Simulation summary

formula; space group; case; functional; calculated bandgap energy [eV]; expt.
hexagonal TeZn; No. 186; uniaxial strain ε = -2% along [11-20]; HSE06; 2.12; TeZn (P63mc): band gap 2.3 eV (nanostructure, micro-photoluminescence of single nanowires at room temperature)